Computed values

With PBE, we obtain for Bi2VPO8 (I-4) a computed smallest direct gap of 2.365 eV. With PBEsol, we obtain for MgZn3S4 (P3m1) a shear modulus (Hill average) of 27.53 GPa, a Young's modulus (Hill average) of 73.31 GPa, an elastic constant C11 of 112.3 GPa, an elastic constant C12 of 55.72 GPa and an elastic constant C13 of 45.72 GPa. With PET-OMat-S (machine-learned potential), we obtain for Ce2GaSb4As (I4mm) (-3.6% biaxial strain in the (001) plane, other dimensions held) an energy relative to the unstrained cell of 35.13 meV/atom and a mean in-plane stress, positive in tension of -6.886 GPa. Calculations on KGaSSe (P-6m2) with rVV10 yield a density of states within about 0.2 eV of the Fermi level of 0.567 states/eV per atom. With r²SCAN, we obtain for a 2D sheet of MoSe2 (molybdenum(IV) selenide) (on the lattice of MoS2) an ionization potential of 5.34 eV. Calculations on Ge3Si2 (R3m) with PBEsol yield a lattice constant a of 3.948 Å, a lattice constant c of 48.32 Å, a density of 4.186 g/cm³, a mean distance to the nearest neighbour of 2.410 Å, a shortest distance from Si to its first shell of neighbours of 2.395 Å and a longest distance from Si to its first shell of neighbours of 2.415 Å. With SevenNet-l3i5 (machine-learned potential), we obtain for Co2ZrTiO6 (R3) a shear modulus (Hill average) of 44.62 GPa, a Young's modulus (Hill average) of 122.0 GPa, an elastic constant C11 of 249.3 GPa, an elastic constant C12 of 147.6 GPa, an elastic constant C13 of 104.9 GPa and an elastic constant C33 of 195.9 GPa. With LDA, we obtain for a 2D sheet of GeSb2Se2Te2 (remark: doubtful) an ionization potential of 5.24 eV. With SCAN, we obtain for orthorhombic lanthanum lutetium oxide (+3% uniaxial strain along [001]) a computed smallest direct gap of 4.649 eV. Measurements on LaLuO3 (Pnma) find an optical gap of 5.6 eV (at an unstated temperature, on a single crystal). With PBE, we obtain for Cd2In2O5 (P63/mmc) (on the lattice of Zn2In2O5) a mean electron effective mass of 0.12 electron masses. Calculations on WB2 (tungsten diboride) (P6/mmm) (on the lattice of MgB2) with PBEsol (remark: without LO-TO splitting) yield a highest zone-center phonon frequency of 787 cm⁻¹. Calculations on MgZn2S2Se (P3m1) (+3% biaxial strain in the (0001) plane, other dimensions held) with revPBE yield an energy relative to the unstrained cell of 15.95 meV/atom and a mean in-plane stress, positive in tension of 3.540 GPa. Calculations on WMoS2Se2 (P-6m2) with PBE+D3(BJ) yield a lowest optical phonon at the zone centre (negative if imaginary) of 32.60 cm⁻¹. Calculations on Zr3Si3N8 (R3) with PET-OMat-S (machine-learned potential) yield a volume of 12.0 Å³ per atom. Calculations on H2Cd2SiO5 (Imm2) (on the lattice of H2Zn2SiO5) with r²SCAN yield a mean electron effective mass of 0.41 electron masses. With PBE, we obtain for fluorite-type titanium(II) hydride a density of states within about 0.2 eV of the Fermi level of 0.582 states/eV per atom and a mean Fermi velocity of 1.897 10⁵ m/s.